First-principles data

[r²SCANh] Bi₂Ga₄O₉ in Pbam, orthorhombic: atomic volume = 12.9 Å³ per atom; vs measured: volume = 12.95 Å³/atom (300 K, diffraction)
[r²SCAN+rVV10] Sr5P8 in C2/m: atomic volume = 25.6 Å³ per atom
[DFT-r2SCAN] zinc-blende GeSi in F-43m: atomic volume = 21.3 Å³ per atom
[DFT-r2SCAN] Sc₂AlB₂ in P6̄m2, hexagonal: atomic volume = 14.3 Å³ per atom
[DFT-r2SCAN] HoPtGa in Pnma: atomic volume = 19.1 Å³ per atom
[r²SCAN+rVV10] CsZnP in P6₃/mmc, hexagonal: atomic volume = 27.7 Å³ per atom
[r²SCANh] Pt₂SeS in P4̄m2, tetragonal: atomic volume = 20.0 Å³ per atom
[r²SCAN+rVV10] TlCa₄O₅ in I4/m, tetragonal: atomic volume = 14.2 Å³ per atom
[DFT-r2SCAN] K₃Tl₃Bi₂ in Cmcm, orthorhombic: atomic volume = 40.9 Å³ per atom
[DFT-r2SCAN] cubic niobium carbide: atomic volume = 11.3 Å³ per atom; vs measured: volume = 11.16 Å³/atom (diffraction)
[r²SCAN+U] K₁₀Co₄O₉ in P1, triclinic: atomic volume = 19.1 Å³ per atom
[DFT-r2SCAN] SrPbO₂ in P2₁/c, monoclinic: atomic volume = 17.8 Å³ per atom
[r²SCAN+rVV10] As5Se8 in F-43m: atomic volume = 25.8 Å³ per atom
[DFT-r2SCAN] TlNb₆Se₈ in P3̄, trigonal: atomic volume = 20.8 Å³ per atom
[DFT-r2SCAN] CaAu₂ in Imma, orthorhombic: atomic volume = 22.3 Å³ per atom; vs measured: volume = 21.88 Å³/atom (diffraction)
[r²SCANh] CsTlO₂ in P6₃/mmc, hexagonal: atomic volume = 18.0 Å³ per atom
[r²SCAN+rVV10] cesium hexachloropalladate(IV) in Fm3̄m, cubic: atomic volume = 28.8 Å³ per atom
[DFT-r2SCAN] CoIn₂Si₂ in C2/m, monoclinic: atomic volume = 17.4 Å³ per atom
[DFT-r2SCAN] AgMg₂AlTe₄ in Pmn2₁, orthorhombic: atomic volume = 32.3 Å³ per atom
[r²SCAN+U] Y2Cr2O7 in I41/a: atomic volume = 11.2 Å³ per atom
[r²SCAN+rVV10] Sr₂Al₆O₁₁ in Pnnm, orthorhombic: atomic volume = 11.7 Å³ per atom; vs measured: volume = 11.84 Å³/atom (diffraction)
[r²SCAN+rVV10] Ag₃Ta₇O₁₉ in P6₃/m, hexagonal: atomic volume = 12.0 Å³ per atom
[DFT-r2SCAN] NbOsB in Pbam, orthorhombic: atomic volume = 12.3 Å³ per atom
[r²SCAN+D4] 1T-platinum disulfide in P3̄m1, trigonal: atomic volume = 18.9 Å³ per atom; vs measured: volume = 18.26 Å³/atom (diffraction)